Calculated properties

| formula | space group | system | theory | remark | result | experiment |
|---|---|---|---|---|---|---|
| Zn2MgS2Se | Cm, monoclinic | arsenic dopant on a sulfur site (next to 1 Mg and 3 Zn), site fraction 1/12 | HISS | - | theoretical largest gap near EF 1.939 eV; theoretical gap between the highest occupied and lowest unoccupied levels 1.408 eV; net spin magnetic moment per cell 1 Bohr magnetons; highest spin moment of any atom 0.363 Bohr magnetons | - |
| copper(I) tetrachloroaluminate (CuAlCl4) | I-4, tetragonal | zinc dopant on an aluminum site, site fraction 1/5 | DFT-HSE06 | doubtful: it relaxed to a cell whose proportions differ from the given one's by over 8% | theoretical largest gap near EF 4.054 eV; theoretical gap between the highest occupied and lowest unoccupied levels 0.107 eV; net spin magnetic moment per cell 1 Bohr magnetons; highest spin moment of any atom 0.201 Bohr magnetons | undoped CuAlCl4 (P-42c): optical gap 4.39 eV (powder, diffuse reflectance) |
| Ti2ZrGeO8 | C222, orthorhombic | neutral titanium-on-zirconium antisite, 72-site supercell | DFT-HSE06 | - | theoretical largest gap near EF 4.077 eV; theoretical gap between the highest occupied and lowest unoccupied levels 4.077 eV | - |
| ZrLaNO2 | Pnma, orthorhombic | - | DFT-HSE06 | - | theoretical largest gap near EF 2.839 eV; theoretical gap between the highest occupied and lowest unoccupied levels 2.839 eV | band gap 2.8 eV |
| β-ZnP2 | P21/c | - | BLYP | - | theoretical largest gap near EF 0.911 eV; theoretical gap between the highest occupied and lowest unoccupied levels 0.911 eV | band gap 1.6 eV (black modification (type 2), single crystal, 2 K, from D exciton series, E perpendicular to c) |
| Mg3ZnO4 | P-43m | - | r²SCAN+D3(BJ) | - | theoretical largest gap near EF 3.370 eV; theoretical gap between the highest occupied and lowest unoccupied levels 3.370 eV | - |
| zincblende indium(III) antimonide | - | gadolinium dopant on an indium site, x_Gd = 12.5% | r²SCAN0 | - | theoretical largest gap near EF 1.442 eV; theoretical gap between the highest occupied and lowest unoccupied levels 1.442 eV; net spin magnetic moment per cell 7 Bohr magnetons; highest spin moment of any atom 7.131 Bohr magnetons | undoped InSb (cubic, F-43m): band gap 0.18 eV (300 K) |
| SnThRb2S4 | P2/m, monoclinic | neutral sulfur vacancy (next to 2 Sn and 1 Th), 32-site supercell | DFT-HSE06 | - | theoretical largest gap near EF 1.003 eV; theoretical gap between the highest occupied and lowest unoccupied levels 1.003 eV | - |